Relaxed structures from a DFT study of interstitial Co in Sb2S3 (Pnma)

They can include metastable forms and reference structures, such as a clean host or a free molecule. Learned potentials proposed many of the starting structures, and made any amorphous part.

A periodic cell (CoS36Sb24, charge -1, atomic moments summing to 1.7 μB), relaxed in r2SCAN+rVV10 with forces of up to 0.22 eV/Å left:
61
Lattice="0 0 -11.2231 0 -11.4668 0 -11.522 0 0" pbc="T T T"
Sb -9.602 -6.855 -10.502
Sb -5.741 -6.85 -10.498
Sb -1.902 -6.814 -10.515
S -9.657 -1.356 -10.171
S -5.737 -1.356 -10.171
S -1.936 -1.403 -10.218
S -9.596 -9.12 -9.501
S -5.754 -9.127 -9.524
S -1.919 -9.121 -9.536
Sb -3.862 -2.525 -8.998
Sb -0.001 -2.509 -8.986
Sb -7.69 -2.478 -8.938
S -7.662 -6.217 -8.731
S -3.824 -6.231 -8.739
S -0.003 -6.231 -8.734
S -7.679 -0.41 -7.489
S -3.766 -0.512 -7.421
S -0.063 -0.491 -7.42
Sb -7.657 -8.263 -7.25
Sb -0.012 -8.287 -7.266
Sb -3.772 -8.272 -7.249
S -9.469 -3.454 -6.638
S -5.891 -3.439 -6.649
S -1.906 -3.454 -6.535
S -9.609 -7.212 -5.984
S -5.694 -7.208 -5.971
S -1.894 -7.158 -5.962
Sb -9.483 -1.209 -5.667
Sb -5.82 -1.191 -5.707
Sb -1.892 -1.092 -5.721
Co -7.662 -3.168 -5.149
Sb -11.507 -4.501 -4.855
Sb -3.819 -4.51 -4.817
S -7.698 -9.993 -4.611
S -3.856 -9.99 -4.594
S -0.021 -10.001 -4.606
Sb -7.644 -5.564 -4.367
S -11.413 -2.263 -3.882
S -3.927 -2.251 -3.883
Sb -9.612 -8.9 -3.364
Sb -5.799 -8.86 -3.365
Sb -1.936 -8.894 -3.354
S -7.665 -2.091 -3.265
S -1.913 -5.149 -3.133
S -9.673 -5.309 -2.862
S -5.63 -5.306 -2.851
S -9.622 -10.898 -1.796
S -5.76 -10.88 -1.809
S -1.912 -10.901 -1.807
Sb -9.519 -3.112 -1.644
Sb -5.773 -3.085 -1.647
Sb -1.896 -3.16 -1.464
S -3.844 -7.976 -1.06
S -11.504 -7.97 -1.035
S -7.693 -7.988 -1.03
S -7.639 -4.16 -0.261
S -3.728 -4.277 -0.228
S -0.067 -4.281 -0.227
Sb -7.681 -10.258 -0.076
Sb -3.843 -10.23 -0.066
Sb -0.014 -10.235 -0.051

A periodic cell (CoS36Sb24, charge -5), relaxed in r2SCAN+rVV10 with forces of up to 0.12 eV/Å left:
61
Lattice="0 0 -11.2231 0 -11.4668 0 -11.522 0 0" pbc="T T T"
Sb -9.456 -6.971 -10.512
Sb -5.689 -6.868 -10.504
Sb -1.829 -6.898 -10.533
S -1.845 -1.546 -10.323
S -5.661 -1.489 -10.23
S -9.617 -1.479 -10.116
S -9.628 -9.25 -9.548
S -5.755 -9.217 -9.469
S -1.929 -9.155 -9.404
Sb -3.725 -2.635 -8.935
Sb -0.065 -2.635 -8.827
S -11.509 -6.284 -8.746
S -7.702 -6.343 -8.696
S -3.876 -6.312 -8.71
Sb -7.692 -2.682 -8.676
S -7.532 -0.482 -7.564
S -3.717 -0.523 -7.519
S -0.034 -0.532 -7.505
Sb -3.865 -8.436 -7.418
Sb -0.115 -8.346 -7.309
Sb -7.64 -8.466 -7.134
S -5.705 -3.387 -6.85
S -9.564 -3.336 -6.836
S -1.831 -3.468 -6.731
S -9.582 -7.115 -6.058
S -5.762 -7.273 -6.012
S -1.999 -7.27 -6.043
Sb -5.728 -1.094 -5.844
Sb -1.84 -1.293 -5.628
Sb -9.642 -1.194 -5.572
S -7.566 -10.07 -4.768
Sb -7.631 -4.597 -4.816
Sb -3.904 -4.609 -4.843
S -3.877 -10.141 -4.653
S -0.029 -9.84 -4.609
Sb -0.161 -5.219 -4.178
S -7.638 -2.209 -4.111
S -3.784 -2.312 -4.013
S -11.294 -1.992 -3.851
Sb -5.821 -8.95 -3.552
Sb -10.165 -7.702 -3.632
Sb -2 -8.981 -3.462
S -5.773 -5.172 -3.227
S -2.388 -5.501 -2.979
S -9.168 -5.145 -2.959
Co -10.829 -3.649 -2.429
S -1.965 -10.992 -1.861
S -9.665 -10.942 -1.808
S -5.797 -10.938 -1.845
Sb -1.655 -3.307 -1.591
Sb -9 -2.261 -1.261
Sb -5.779 -3.074 -1.066
S -7.695 -8.065 -1.003
S -0.076 -8.072 -0.991
S -3.857 -8.037 -0.964
S -11.49 -4.586 -0.461
Sb -0.01 -10.42 -0.164
S -7.682 -4.317 -0.177
Sb -7.81 -10.387 -0.136
Sb -3.958 -10.327 -0.075
S -4.052 -4.499 -0.061

A periodic cell (CoS36Sb24, charge -5), relaxed in r2SCAN+rVV10:
61
Lattice="0 0 -11.2231 0 -11.4668 0 -11.522 0 0" pbc="T T T"
Sb -11.508 -10.269 -11.195
Sb -5.899 -6.845 -10.395
S -5.881 -1.325 -10.378
Sb -9.654 -6.84 -10.279
S -9.58 -1.377 -10.32
S -1.916 -1.412 -10.325
Sb -2.052 -6.819 -9.828
S -9.597 -9.228 -9.618
S -5.826 -9.172 -9.594
S -1.737 -9.37 -9.467
Sb -0.525 -3.32 -9.388
Sb -3.467 -3.161 -9.446
Sb -7.707 -2.507 -9.296
S -7.758 -6.257 -8.723
S -4.293 -6.067 -8.617
S -11.354 -6.292 -8.509
Co -1.246 -7.984 -7.8
S -7.693 -0.51 -7.473
S -3.886 -0.527 -7.43
S -0.102 -0.523 -7.4
Sb -3.59 -8.328 -7.003
Sb -10.894 -9.255 -6.76
Sb -7.688 -8.328 -6.652
S -9.609 -3.401 -6.578
S -5.795 -3.438 -6.528
S -1.965 -3.386 -6.5
S -1.95 -6.937 -5.929
S -9.595 -7.123 -5.776
Sb -9.688 -1.053 -5.823
Sb -5.77 -1.071 -5.838
Sb -2.029 -1.002 -5.757
S -5.963 -6.946 -5.591
Sb -11.431 -4.48 -4.91
Sb -3.808 -4.508 -4.912
Sb -7.607 -4.563 -4.794
S -3.817 -9.879 -4.625
S -7.605 -9.936 -4.54
S -0.07 -10 -4.419
S -3.856 -2.263 -3.785
S -0.003 -2.25 -3.829
S -7.699 -2.268 -3.672
Sb -5.745 -8.71 -3.288
Sb -1.981 -8.788 -3.208
S -1.915 -5.158 -3.14
Sb -9.592 -8.775 -2.999
S -9.65 -5.152 -3.029
S -5.766 -5.12 -3.024
S -9.528 -10.993 -1.908
S -5.696 -10.9 -1.876
Sb -1.937 -3.043 -1.855
S -2.003 -10.893 -1.843
Sb -5.855 -2.952 -1.726
Sb -9.578 -3.013 -1.648
S -11.503 -8.096 -1.155
S -7.718 -8.094 -1.202
S -3.843 -7.968 -1.035
S -3.795 -4.275 -0.462
S -0.074 -4.328 -0.433
S -7.696 -4.181 -0.38
Sb -7.655 -10.416 -0.107
Sb -3.918 -10.222 -0.089

A periodic cell (CoS36Sb24, charge -1, atomic moments summing to 1.8 μB), relaxed in r2SCAN+rVV10 with forces of up to 0.12 eV/Å left:
61
Lattice="0 0 -11.2231 0 -11.4668 0 -11.522 0 0" pbc="T T T"
Sb -7.698 -10.412 -11.104
Sb -9.57 -7 -10.438
Sb -1.93 -6.955 -10.428
Sb -5.737 -6.946 -10.382
S -9.588 -1.532 -10.069
S -5.757 -1.515 -10.085
S -1.913 -1.514 -10.112
S -9.607 -9.247 -9.381
S -5.755 -9.221 -9.428
S -1.916 -9.141 -9.27
Sb -7.658 -2.647 -8.807
Sb -3.819 -2.604 -8.831
Sb -0.009 -2.612 -8.816
S -11.488 -6.259 -8.669
S -7.659 -6.322 -8.651
S -3.909 -6.274 -8.66
S -3.793 -0.567 -7.353
Sb -0.093 -8.34 -7.326
S -11.515 -0.572 -7.342
S -7.666 -0.588 -7.338
Sb -7.595 -8.357 -7.075
Sb -3.856 -8.319 -7.137
S -5.714 -3.475 -6.559
S -9.575 -3.455 -6.54
S -1.894 -3.474 -6.538
S -9.569 -7.151 -5.981
S -1.949 -7.224 -5.913
S -5.745 -7.166 -5.834
Sb -9.593 -1.189 -5.558
Sb -5.746 -1.171 -5.583
Sb -1.906 -1.187 -5.57
Sb -7.604 -4.557 -4.808
Sb -3.783 -4.583 -4.793
S -7.487 -10.118 -4.699
Sb -11.468 -4.632 -4.712
S -3.875 -10.126 -4.631
S -0.077 -10.025 -4.548
S -11.49 -2.316 -3.787
S -7.642 -2.273 -3.836
S -3.804 -2.315 -3.816
Sb -10.371 -7.935 -3.68
Sb -2.002 -9.001 -3.44
Sb -5.803 -8.956 -3.337
S -5.73 -5.206 -3.037
S -1.879 -5.233 -3.017
S -9.508 -5.124 -3.012
Co -8.504 -9.393 -2.871
S -1.939 -10.982 -1.763
S -5.733 -10.979 -1.704
S -9.567 -10.999 -1.65
Sb -5.709 -3.202 -1.495
Sb -1.871 -3.189 -1.523
Sb -9.551 -3.104 -1.42
S -7.774 -8.195 -0.974
S -3.789 -8.056 -0.875
S -0.039 -8.078 -0.871
S -11.462 -4.308 -0.268
S -3.791 -4.324 -0.271
S -7.634 -4.303 -0.249
Sb -11.473 -10.407 -0.059
Sb -3.852 -10.361 -0.019

A periodic cell (CoS36Sb24, charge -1), relaxed in r2SCAN+rVV10 with forces of up to 0.18 eV/Å left:
61
Lattice="0 0 -11.2231 0 -11.4668 0 -11.522 0 0" pbc="T T T"
Sb -7.743 -10.396 -11.14
Sb -9.64 -6.983 -10.38
Sb -1.969 -6.946 -10.365
Sb -5.731 -6.947 -10.331
S -9.597 -1.511 -10.103
S -5.755 -1.511 -10.112
S -1.922 -1.51 -10.133
S -5.749 -9.224 -9.385
S -9.662 -9.222 -9.318
S -1.902 -9.16 -9.26
Sb -7.67 -2.622 -8.844
Sb -3.817 -2.618 -8.847
Sb -0.01 -2.582 -8.822
S -7.681 -6.327 -8.615
S -3.894 -6.275 -8.613
S -11.503 -6.249 -8.581
S -3.819 -0.586 -7.368
S -11.514 -0.538 -7.361
Sb -0.082 -8.361 -7.28
S -7.675 -0.585 -7.347
Sb -7.626 -8.403 -7.156
Sb -3.837 -8.379 -7.094
S -5.737 -3.475 -6.573
S -1.894 -3.472 -6.579
S -9.589 -3.445 -6.566
S -9.516 -7.243 -5.893
S -5.785 -7.204 -5.86
S -1.959 -7.212 -5.886
Sb -9.599 -1.168 -5.58
Sb -1.972 -1.133 -5.602
Sb -5.794 -1.192 -5.55
Sb -7.619 -4.565 -4.824
Sb -3.783 -4.565 -4.841
Sb -11.488 -4.548 -4.811
S -3.687 -10.22 -4.727
S -7.567 -10.2 -4.596
S -0.012 -10.045 -4.532
S -7.648 -2.279 -3.852
S -11.485 -2.305 -3.801
S -3.817 -2.299 -3.842
Sb -10.067 -8.175 -3.54
Sb -1.991 -9.036 -3.434
Sb -5.893 -8.8 -3.432
S -5.733 -5.212 -3.072
S -1.886 -5.218 -3.075
S -9.531 -5.14 -3.049
Co -8.224 -9.389 -2.677
S -1.944 -10.997 -1.753
S -9.514 -10.938 -1.751
S -5.798 -10.882 -1.72
Sb -5.725 -3.22 -1.511
Sb -1.878 -3.211 -1.531
Sb -9.563 -3.138 -1.472
S -7.811 -8.116 -0.889
S -0.048 -8.044 -0.862
S -3.796 -8.013 -0.843
S -11.469 -4.321 -0.283
S -7.639 -4.325 -0.262
S -3.801 -4.345 -0.287
Sb -11.475 -10.365 -0.097
Sb -3.901 -10.33 -0.032

A periodic cell (CoS36Sb24, charge +2, atomic moments summing to 2.7 μB), relaxed in r2SCAN+rVV10 with forces of up to 0.11 eV/Å left:
61
Lattice="0 0 -11.2231 0 -11.4668 0 -11.522 0 0" pbc="T T T"
Sb -11.454 -10.296 -11.18
Sb -3.961 -10.305 -11.179
Sb -1.94 -6.961 -10.493
Sb -9.614 -6.936 -10.522
Sb -5.786 -6.942 -10.529
S -1.939 -1.573 -10.209
S -9.608 -1.461 -10.167
S -5.784 -1.46 -10.165
S -9.639 -9.233 -9.558
S -5.769 -9.229 -9.55
S -1.936 -9.209 -9.48
Sb -11.502 -2.628 -8.92
Sb -7.693 -2.591 -8.945
Sb -3.885 -2.633 -8.926
S -7.704 -6.306 -8.796
S -3.873 -6.254 -8.773
S -0.001 -6.256 -8.771
S -11.513 -0.482 -7.53
S -3.86 -0.487 -7.525
S -7.689 -0.532 -7.418
Sb -3.842 -8.228 -7.201
Sb -0.004 -8.23 -7.195
Sb -7.685 -8.235 -7.118
S -9.628 -3.397 -6.577
S -5.723 -3.397 -6.575
S -1.913 -3.384 -6.637
Sb -1.923 -1.024 -5.989
S -9.602 -7.104 -5.937
S -5.765 -7.106 -5.943
S -1.918 -7.125 -5.942
Sb -9.567 -1.101 -5.667
Sb -5.802 -1.096 -5.674
Sb -7.661 -4.503 -4.885
Sb -3.797 -4.535 -4.758
Sb 0 -4.524 -4.773
S -3.893 -9.994 -4.652
S -7.718 -9.985 -4.604
S -0.022 -10 -4.646
S -7.679 -2.218 -3.894
S -11.458 -2.215 -3.803
S -3.891 -2.212 -3.824
Sb -1.955 -8.938 -3.386
Sb -9.651 -8.92 -3.316
Sb -5.779 -8.925 -3.311
S -9.584 -5.157 -3.104
S -5.755 -5.161 -3.103
Co -1.925 -1.376 -3.11
S -1.905 -5.199 -3.03
S -1.953 -11.001 -1.883
S -9.631 -10.975 -1.824
S -5.774 -10.978 -1.824
Sb -9.566 -3.136 -1.585
Sb -5.765 -3.149 -1.574
Sb -1.898 -3.289 -1.314
S -7.701 -8.068 -1.065
S -0.047 -8.095 -1.053
S -3.839 -8.099 -1.046
S -11.439 -4.326 -0.265
S -7.659 -4.278 -0.318
S -3.871 -4.337 -0.267
Sb -7.71 -10.359 -0.134

A periodic cell (CoS36Sb24, charge +4, atomic moments summing to 1.2 μB), relaxed in r2SCAN+rVV10 with forces of up to 0.19 eV/Å left:
61
Lattice="0 0 -11.2231 0 -11.4668 0 -11.522 0 0" pbc="T T T"
Sb -9.526 -6.957 -10.651
Sb -1.794 -6.873 -10.357
Sb -5.739 -6.853 -10.318
S -9.651 -1.404 -10.209
S -5.798 -1.404 -10.106
S -1.978 -1.43 -10.122
S -5.654 -9.19 -9.561
S -9.547 -9.163 -9.531
S -1.906 -9.191 -9.528
Sb -7.722 -2.588 -9.05
Sb -0.037 -2.581 -9.023
Sb -3.884 -2.51 -8.774
S -7.581 -6.252 -8.727
S -3.804 -6.259 -8.666
S -11.502 -6.237 -8.733
S -11.52 -0.605 -7.371
S -7.792 -0.646 -7.362
S -3.881 -0.508 -7.305
Sb -11.489 -8.285 -7.201
Sb -7.623 -8.3 -7.149
Sb -3.782 -8.322 -7.134
S -5.796 -3.487 -6.59
S -1.957 -3.474 -6.595
S -9.663 -3.602 -6.447
S -9.542 -7.136 -6.002
S -5.688 -7.207 -5.896
S -1.869 -7.187 -5.932
Sb -9.685 -1.146 -5.706
Sb -5.822 -1.211 -5.581
Sb -1.991 -1.195 -5.575
Sb -3.895 -4.505 -4.942
Sb -7.833 -4.603 -4.804
Sb -11.505 -4.54 -4.816
S -11.395 -10.088 -4.686
S -7.68 -10.069 -4.666
S -3.796 -10.073 -4.614
S -3.884 -2.266 -3.885
S -7.647 -2.378 -3.742
S -0.109 -2.347 -3.747
Sb -5.724 -8.969 -3.382
Sb -1.845 -8.985 -3.381
Sb -9.554 -8.938 -3.404
S -9.655 -5.213 -3.042
S -5.677 -5.233 -2.946
S -2.134 -5.249 -2.899
S -5.773 -10.991 -1.821
S -1.819 -10.987 -1.823
S -9.565 -10.929 -1.813
Co -3.926 -5.949 -1.637
Sb -9.64 -3.105 -1.578
Sb -5.864 -3.066 -1.648
Sb -1.9 -3.091 -1.569
S -3.678 -8.16 -1.392
S -7.642 -7.993 -1.063
S -11.476 -7.988 -1.045
S -7.696 -4.205 -0.318
S -0.022 -4.223 -0.293
S -3.845 -4.223 -0.245
Sb -11.48 -10.254 -0.059
Sb -7.67 -10.257 -0.075
Sb -3.837 -10.322 -0.1

A periodic cell (CoS36Sb24, charge +4, atomic moments summing to 1 μB), relaxed in r2SCAN+rVV10 with forces of up to 0.14 eV/Å left:
61
Lattice="0 0 -11.2231 0 -11.4668 0 -11.522 0 0" pbc="T T T"
Sb -9.487 -6.965 -10.7
Sb -5.682 -6.894 -10.413
Sb -1.741 -6.859 -10.408
S -1.961 -1.488 -10.156
S -9.637 -1.426 -10.244
S -5.799 -1.462 -10.118
S -9.505 -9.165 -9.591
S -5.583 -9.197 -9.646
S -1.882 -9.16 -9.588
Sb -7.741 -2.639 -9.075
Sb -0.008 -2.616 -9.061
S -7.509 -6.252 -8.829
S -11.436 -6.246 -8.801
Sb -3.881 -2.574 -8.752
S -3.771 -6.224 -8.731
S -11.492 -0.663 -7.366
S -7.792 -0.693 -7.351
Sb -11.418 -8.288 -7.257
S -3.874 -0.558 -7.32
Sb -7.544 -8.301 -7.226
Sb -3.728 -8.295 -7.221
S -5.78 -3.516 -6.593
S -1.941 -3.5 -6.585
S -9.639 -3.662 -6.405
S -9.459 -7.13 -6.069
S -1.804 -7.192 -5.997
S -5.652 -7.203 -5.949
Sb -9.684 -1.133 -5.682
Sb -5.836 -1.23 -5.581
Sb -1.998 -1.209 -5.568
Sb -3.889 -4.539 -4.952
Sb -11.476 -4.563 -4.828
Sb -7.84 -4.63 -4.8
S -11.356 -10.069 -4.745
S -7.642 -10.059 -4.714
S -3.765 -10.053 -4.695
S -3.865 -2.308 -3.88
S -7.604 -2.42 -3.728
S -0.121 -2.388 -3.734
Sb -5.701 -8.991 -3.451
Sb -1.806 -8.993 -3.457
Sb -9.52 -8.964 -3.402
S -9.624 -5.232 -3.049
S -2.285 -5.354 -2.757
S -5.521 -5.299 -2.804
S -5.708 -11.004 -1.875
S -1.803 -10.987 -1.888
S -9.527 -10.95 -1.85
Sb -9.622 -3.09 -1.606
Sb -5.847 -3.01 -1.573
Co -3.94 -5.959 -1.471
Sb -1.89 -3.063 -1.524
S -3.65 -8.13 -1.44
S -11.452 -7.996 -1.075
S -7.558 -8.004 -1.086
S -7.682 -4.205 -0.332
S 0.001 -4.238 -0.332
Sb -3.787 -10.358 -0.174
S -3.857 -4.202 -0.211
Sb -11.448 -10.279 -0.087
Sb -7.631 -10.291 -0.104

A periodic cell (CoS36Sb24, charge +4, atomic moments summing to 1.2 μB), relaxed in r2SCAN+rVV10:
61
Lattice="0 0 -11.2231 0 -11.4668 0 -11.522 0 0" pbc="T T T"
Sb -7.77 -10.264 -11.073
Sb -9.724 -6.962 -10.502
Sb -5.885 -6.929 -10.434
Sb -1.991 -6.871 -10.322
S -9.476 -1.556 -10.195
S -5.581 -1.462 -10.124
S -1.79 -1.412 -10.13
S -2.062 -9.258 -9.607
S -5.871 -9.249 -9.503
S -9.694 -9.182 -9.417
Sb -11.407 -2.705 -9.06
Sb -7.5 -2.689 -8.992
Sb -3.69 -2.55 -8.81
S -7.738 -6.258 -8.725
S -3.91 -6.323 -8.688
S -0.15 -6.279 -8.708
S -7.514 -0.516 -7.554
S -11.347 -0.493 -7.47
S -3.671 -0.497 -7.322
Sb -7.779 -8.264 -7.248
Sb -3.935 -8.281 -6.983
Sb -0.104 -8.305 -7.029
S -9.403 -3.589 -6.783
S -5.599 -3.415 -6.551
S -1.708 -3.387 -6.519
Sb -9.402 -1.266 -6.229
S -9.686 -7.166 -5.927
S -5.873 -7.179 -5.884
S -2.002 -7.08 -5.853
Sb -1.76 -1.098 -5.593
Sb -5.526 -1.168 -5.538
Sb -3.56 -4.477 -4.883
Sb -7.43 -4.565 -4.734
Sb -11.222 -4.434 -4.727
S -8.232 -10.395 -4.609
S -0.18 -9.891 -4.586
S -3.907 -9.919 -4.503
S -3.682 -2.178 -3.864
S -11.195 -2.069 -3.781
Co -9.233 -0.763 -3.775
S -7.46 -2.252 -3.716
Sb -9.761 -8.887 -3.298
Sb -2.019 -8.769 -3.298
S -5.575 -5.178 -3.067
S -1.667 -5.023 -3.087
Sb -5.785 -8.957 -3.044
S -9.414 -5.192 -2.997
S -9.728 -11.039 -1.892
S -5.925 -11.084 -1.775
S -2.002 -10.914 -1.829
Sb -5.575 -3.177 -1.524
Sb -1.772 -3.064 -1.47
Sb -9.414 -3.189 -1.42
S -4.122 -8.149 -1.224
S -7.8 -8.058 -0.959
S -0.037 -8.043 -1.031
S -3.63 -4.294 -0.315
S -11.407 -4.27 -0.229
S -7.454 -4.316 -0.237
Sb -3.97 -10.418 -0.142
Sb -0.267 -10.273 -0.009

A periodic cell (CoS36Sb24, charge +2, atomic moments summing to 2.7 μB), relaxed in r2SCAN+rVV10 with forces of up to 0.15 eV/Å left:
61
Lattice="0 0 -11.2231 0 -11.4668 0 -11.522 0 0" pbc="T T T"
Sb -0.031 -10.251 -11.188
Sb -7.709 -10.231 -11.213
Sb -3.865 -10.249 -11.182
Sb -9.719 -6.905 -10.541
Sb -5.679 -6.898 -10.535
Sb -1.938 -6.848 -10.373
S -9.708 -1.404 -10.207
S -5.741 -1.396 -10.198
S -1.957 -1.46 -10.141
S -9.596 -9.101 -9.436
S -5.807 -9.1 -9.443
S -1.94 -9.134 -9.426
Sb -7.719 -2.446 -9.174
Sb -3.852 -2.599 -8.898
Sb -0.053 -2.6 -8.891
S -3.865 -6.223 -8.671
S -0.016 -6.223 -8.676
S -7.688 -6.179 -8.601
Co -7.691 -4.337 -7.403
S -3.867 -0.58 -7.368
S -0.027 -0.583 -7.362
S -7.711 -0.539 -7.446
Sb -11.515 -8.27 -7.17
Sb -3.858 -8.273 -7.174
Sb -7.686 -8.249 -7.088
S -9.657 -3.535 -6.637
S -5.752 -3.534 -6.632
S -1.94 -3.518 -6.581
S -1.926 -7.201 -5.887
S -9.622 -7.177 -5.841
S -5.744 -7.187 -5.835
Sb -9.614 -1.199 -5.703
Sb -5.814 -1.189 -5.717
Sb -1.959 -1.242 -5.582
Sb -3.782 -4.637 -4.786
Sb -0.028 -4.64 -4.777
S -0.041 -10.085 -4.555
S -7.721 -10.062 -4.547
S -3.872 -10.084 -4.547
Sb -7.679 -4.703 -4.504
S -11.508 -2.336 -3.894
S -3.894 -2.334 -3.901
S -7.698 -2.356 -3.822
Sb -1.954 -8.959 -3.356
Sb -9.641 -8.963 -3.286
Sb -5.792 -8.963 -3.281
S -5.742 -5.253 -2.952
S -1.925 -5.219 -3.038
S -9.634 -5.25 -2.948
S -9.64 -10.943 -1.717
S -5.773 -10.942 -1.714
S -1.94 -10.897 -1.693
Sb -9.637 -3.095 -1.573
Sb -5.736 -3.105 -1.575
Sb -1.926 -3.149 -1.526
S -7.704 -7.988 -1.011
S -3.873 -7.972 -0.952
S -0.007 -7.962 -0.943
S -3.836 -4.273 -0.301
S -0.008 -4.269 -0.306
S -7.681 -4.155 -0.271

A periodic cell (CoS36Sb24, atomic moments summing to 2.6 μB), relaxed in r2SCAN+rVV10 with forces of up to 0.11 eV/Å left:
61
Lattice="0 0 -11.2231 0 -11.4668 0 -11.522 0 0" pbc="T T T"
Sb -1.95 -6.974 -10.506
Sb -9.641 -6.932 -10.504
Sb -5.77 -6.902 -10.497
S -9.62 -1.548 -10.175
S -5.792 -1.455 -10.19
S -1.955 -1.417 -10.07
S -9.638 -9.201 -9.514
S -5.825 -9.19 -9.492
S -1.97 -9.225 -9.508
Sb -7.691 -2.589 -8.879
Sb -3.929 -2.608 -8.896
S -0.061 -6.28 -8.754
S -7.734 -6.262 -8.736
S -3.857 -6.293 -8.746
Sb -11.49 -2.614 -8.711
S -3.869 -0.56 -7.408
S -7.677 -0.542 -7.405
S -0.002 -0.517 -7.404
Sb -3.905 -8.333 -7.251
Sb -11.517 -8.314 -7.242
Sb -7.71 -8.266 -7.219
S -1.925 -3.461 -6.676
S -9.614 -3.418 -6.687
S -5.776 -3.466 -6.606
S -1.944 -7.261 -5.963
S -9.643 -7.186 -5.957
S -5.773 -7.19 -5.963
Sb -9.551 -1.163 -5.669
Sb -5.722 -1.204 -5.606
Sb -1.943 -1.222 -5.639
Sb -7.678 -4.579 -4.8
Sb -3.828 -4.579 -4.819
Sb -0.038 -4.628 -4.719
S -7.751 -10.018 -4.582
S -3.917 -10.048 -4.621
S -0.069 -10.045 -4.606
S -7.711 -2.285 -3.916
S -3.823 -2.289 -3.907
S -0.023 -2.295 -3.923
Sb -1.989 -8.847 -3.522
Sb -9.665 -8.921 -3.324
Sb -5.828 -8.945 -3.321
S -1.934 -5.359 -3.137
S -9.616 -5.177 -3.059
S -5.756 -5.194 -3.103
S -9.657 -10.96 -1.823
S -5.812 -10.971 -1.811
S -2.013 -10.891 -1.798
Sb -5.732 -3.168 -1.496
Sb -9.587 -3.118 -1.427
Sb -1.225 -2.092 -1.244
S -7.733 -8.056 -1.061
S -3.887 -8.038 -0.999
S -0.055 -8.041 -1.03
Co -2.009 -4.553 -1.048
S -7.633 -4.31 -0.301
S -4.026 -4.378 -0.186
S -11.44 -4.342 -0.223
Sb -7.749 -10.32 -0.065
Sb -0.055 -10.33 -0.073
Sb -3.95 -10.309 -0.008

A periodic cell (CoS36Sb24, atomic moments summing to 2.6 μB), relaxed in r2SCAN+rVV10 with forces of up to 0.10 eV/Å left:
61
Lattice="0 0 -11.2231 0 -11.4668 0 -11.522 0 0" pbc="T T T"
Sb -7.686 -10.285 -11.186
Co -1.907 -7.729 -10.891
Sb -9.58 -6.902 -10.399
Sb -5.756 -6.911 -10.42
S -1.946 -1.455 -10.216
S -9.629 -1.449 -10.188
S -5.809 -1.437 -10.204
Sb -1.9 -5.488 -9.727
S -9.627 -9.178 -9.44
S -5.711 -9.173 -9.431
S -1.894 -9.188 -9.173
Sb -7.711 -2.565 -8.963
Sb -3.852 -2.585 -9.014
Sb -0.059 -2.608 -8.997
S -7.67 -6.296 -8.65
S -11.333 -6.143 -8.393
S -3.984 -6.114 -8.379
S -7.698 -0.567 -7.403
S -3.854 -0.574 -7.408
S -0.031 -0.573 -7.408
Sb -3.743 -8.372 -7.278
Sb -0.068 -8.403 -7.293
Sb -7.665 -8.321 -7.073
S -9.616 -3.475 -6.632
S -5.761 -3.478 -6.622
S -1.94 -3.472 -6.604
S -1.887 -7.337 -5.868
S -9.53 -7.275 -5.795
S -5.776 -7.28 -5.807
Sb -9.637 -1.209 -5.675
Sb -5.77 -1.211 -5.67
Sb -1.935 -1.188 -5.695
Sb -7.691 -4.62 -4.885
Sb -3.853 -4.595 -4.888
Sb -0.003 -4.594 -4.879
S -7.688 -10.107 -4.482
S -3.867 -10.115 -4.522
S -0.003 -10.118 -4.512
S -7.69 -2.335 -3.895
S -3.861 -2.335 -3.879
S 0.001 -2.326 -3.888
Sb -9.625 -8.879 -3.422
Sb -5.747 -8.894 -3.393
Sb -1.933 -8.981 -3.319
S -9.598 -5.218 -3.114
S -5.77 -5.231 -3.112
S -1.917 -5.229 -3.113
S -1.915 -11.012 -1.764
S -9.573 -10.906 -1.727
S -5.777 -10.927 -1.725
Sb -5.793 -3.183 -1.665
Sb -1.91 -3.16 -1.687
Sb -9.542 -3.172 -1.647
S -7.658 -7.975 -0.888
S -3.777 -8.028 -0.921
S -0.045 -8.043 -0.922
S -11.479 -4.223 -0.365
S -3.843 -4.23 -0.363
S -7.668 -4.298 -0.335
Sb -11.463 -10.358 -0.062
Sb -3.897 -10.352 -0.072

A periodic cell (CoS36Sb24, charge -5), relaxed in r2SCAN+rVV10:
61
Lattice="0 0 -11.2231 0 -11.4668 0 -11.522 0 0" pbc="T T T"
Sb -9.639 -6.968 -10.482
Sb -2.01 -6.956 -10.431
Sb -5.841 -6.834 -10.421
S -5.787 -1.5 -10.129
S -1.906 -1.432 -10.056
S -9.683 -1.452 -10.011
S -9.573 -9.241 -9.505
S -1.95 -9.205 -9.374
S -5.771 -9.153 -9.251
Sb -3.911 -2.666 -8.899
S -7.749 -6.308 -8.655
S -0.002 -6.34 -8.724
Sb -7.63 -2.719 -8.714
S -3.83 -6.278 -8.626
Sb -11.473 -2.741 -8.543
S -3.827 -0.542 -7.479
S -0.038 -0.552 -7.358
S -7.721 -0.525 -7.436
Sb -11.481 -8.49 -7.324
Sb -3.964 -8.476 -7.339
Sb -7.642 -8.432 -7.233
S -9.608 -3.523 -6.802
S -5.799 -3.396 -6.777
S -1.935 -3.442 -6.658
S -1.793 -7.193 -6.051
S -5.791 -7.256 -5.977
S -9.641 -7.14 -6.013
Sb -5.792 -1.074 -5.661
Sb -1.996 -1.149 -5.594
Sb -9.618 -0.999 -5.562
S -0.172 -10.12 -4.86
S -7.624 -10.132 -4.771
S -3.979 -10.101 -4.765
Sb -11.509 -4.555 -4.803
Sb -3.807 -4.601 -4.709
Sb -7.711 -4.516 -4.75
Co -9.684 -10.356 -4.067
S -7.677 -2.201 -3.959
S -0.015 -2.224 -3.976
S -3.883 -2.283 -3.925
Sb -1.426 -8.182 -3.774
Sb -10.01 -7.935 -3.603
Sb -5.746 -9.014 -3.533
S -1.901 -5.189 -3.153
S -5.784 -5.208 -3.075
S -9.596 -5.001 -3.094
S -9.649 -10.981 -2.027
S -5.736 -11 -1.842
S -1.952 -10.974 -1.821
Sb -5.774 -3.275 -1.217
Sb -10.085 -2.517 -1.05
Sb -1.48 -2.48 -1.097
S -7.654 -8.033 -0.972
S -0.024 -8.082 -0.925
S -3.871 -8.033 -0.926
Sb -0.033 -10.458 -0.231
Sb -7.816 -10.35 -0.198
Sb -3.829 -10.357 -0.164
S -3.887 -4.366 -0.162
S -0.038 -4.374 -0.188
S -7.557 -4.461 -0.094
